Computed values

| crystal | space group | case | method | volume [Å³/atom] | experiment |
|---|---|---|---|---|---|
| Sr3ZrTi2O9 | Cmmm | at 6 GPa | PBEsol | 12.2 | - |
| As4Te3 | R-3m | +0.8% biaxial strain in the (0001) plane | PET-OMAD-S (machine-learned potential) | 25.0 | - |
| TlPbBr3 | Pm-3m | - | HSE06 | 41.4 | - |
| NiP3Si2 | Imm2 | -1.5% uniaxial strain along [001] | PET-MAD-S 1.6 (machine-learned potential) | 17.1 | - |
| Al3Cu2NiSc2Zr | Amm2 | +0.75% biaxial strain in the (100) plane | r2SCAN | 16.3 | - |
| La3MgO | Pm-3m | -2% uniaxial strain along [001] | PBEsol | 25.4 | - |
| RbLiSnF6 | P312 | - | PET-MAD-S 1.6 (machine-learned potential) | 16.8 | - |
| NiPd4In | Cmmm | - | HSE06 | 15.2 | - |
| C6H5I2N | P212121 | +2% biaxial strain in the (010) plane | r2SCAN+D3(BJ) | 14.6 | unstrained C6H5I2N (P212121): volume = 14.58 Å³/atom (200 K, diffraction) |
| Au2Si | Fm-3m | - | PET-OMat-S (machine-learned potential) | 18.5 | - |
| BrCl2Li2Rb | Immm | -1.6% uniaxial strain along [010] | r2SCAN | 24.4 | - |
| AlAsInSb | Pmm2 | - | r2SCAN | 28.7 | - |
| CoTi | Pm-3m | -3.6% uniaxial strain along [111] | PBEsol | 12.5 | - |
| Al2CoRu | P4/mmm | - | SevenNet-l3i5 (machine-learned potential) | 12.7 | - |
| HfO4V | I41md | - | PBEsol | 11.0 | - |
| Br4Np | I41/amd | +1.5% biaxial strain in the (100) plane | CHGNet 0.3.0 (machine-learned potential) | 34.3 | - |